Computed values

## LiAlC (space group #62)
r²SCAN results
shear modulus: 129 GPa
Young's modulus: 288 GPa

## CuMn7Si16O40 (space group P1)
r2SCAN+U results
formation energy: -2.74 eV per atom

## NiTeSe (space group #156)
r2SCAN+rVV10 results
formation energy: -0.29 eV per atom

## BaFeO₄ (space group #62)
HSE06 results
calculated band gap: 3.27 eV

## Ti₄SiC₂ (space group #63)
r²SCAN results
bulk modulus: 189 GPa

## Na₄Zn₃Se₅ (015) surface (space group #62)
r²SCAN results
surface energy: 0.43 J/m²

## AuHf₄Te₈ (space group #164)
r²SCAN results
volume: 29.9 Å³ per atom

## orthorhombic LaYO₃
HSE06 results
calculated band gap: 6.34 eV

## Cu₃Al₂Te₅ (space group #36)
r²SCAN results
formation energy: -0.34 eV per atom

## Sn(SO₄)₂ (space group #14)
r²SCAN results
formation energy: -1.44 eV per atom
experimental value: Sn(SO4)2 (phase not stated): formation enthalpy = -393.4 kcal/mol (single crystal, 298 K)

## PdAl₃ (130) surface (space group #63)
r²SCAN results
surface energy: 1.04 J/m²

## GeSi₁₅ (space group #1)
HSE06 results
calculated band gap: 1.12 eV

## Zr₂NbVSi₂ (space group #115)
r²SCAN results
bulk modulus: 159 GPa

## Sb₄Te₃Se₃ (space group #8)
r2SCAN+rVV10 results
magnetic moment: 0.00 μB per atom

## Li₂SiTeS₂ (space group #36)
HSE06 results
calculated band gap: 3.28 eV

## Li₃YIn₂S₆ (space group #12)
HSE06+D3 results
calculated least direct gap: 3.00 eV
calculated band gap with spin-orbit coupling: 2.88 eV
density: 4.08 g/cm³
energy above competing phases: 17 meV/atom

## TiB (space group Pnma), (210) surface
RPBE results
adsorption energy of O by RPBE: -2.19 eV

## LaSCl (space group #14)
r2SCAN+rVV10 results
volume: 28.5 Å³ per atom
experimental value: LaSCl (Pbcm): volume = 28.01 Å³/atom (diffraction)

## Ti₃SnO₈ (021) surface (space group #3)
r²SCAN results
surface energy: 1.29 J/m²

## YAu₃Zn₂ (012) surface (space group #59)
the study of adsorption in HSE06+D4 (starting from r2SCAN's structures) results
adsorption energy of H by HSE06+D4: -0.40 eV
adsorption energy of CO by HSE06+D4: -0.88 eV
adsorption energy of H less that of CO by HSE06+D4: 0.48 eV

## CoAlO₃ (space group #148)
r²SCAN results
magnetic moment: 0.00 μB per atom

## Ca₃WO₆ (space group #148)
r²SCAN results
density: 4.79 g/cm³
energy above competing phases: -54 meV/atom
cohesive energy: 6.19 eV/atom

## Cr₃Si₂O₈ (space group #64)
HSE06 results
volume: 9.9 Å³ per atom

## KSiON (space group #19)
r²SCAN results
formation energy: -1.82 eV per atom

## Cd₂O(O₂) (space group #14)
r²SCAN results
density: 6.82 g/cm³
energy above competing phases: 276 meV/atom
cohesive energy: 2.87 eV/atom

## BaLaBiBeS₅ (210) surface (space group #19)
r2SCAN+rVV10 results
surface energy: 0.63 J/m²

## Ca₁₆La₇ZnSb₈O₄₈ (space group #1)
r²SCAN results
density: 5.12 g/cm³
energy above competing phases: 74 meV/atom
cohesive energy: 5.50 eV/atom
states at Fermi level: 0.18 per eV per atom

## Ca₃YbLu₂Nb₂O₁₂ (space group #1)
a fit to the RPA's screening (on r2SCAN's bands) results
inverse range of the screening: 1.38 Å⁻¹

## LiCuSi2B12 (space group C2/m)
HSE06 results
calculated band gap: 2.02 eV

## TaP (space group #109)
r²SCAN results
formation energy: -1.03 eV per atom

## Th₂CdZnAs₂N₂ (space group #10)
r2SCAN+rVV10 results
shear modulus: 50 GPa
Young's modulus: 129 GPa

## Cs3AsO (space group Cm), (001) surface
r²SCAN results
remark: perhaps lowered by a distortion
surface energy: 0.21 J/m²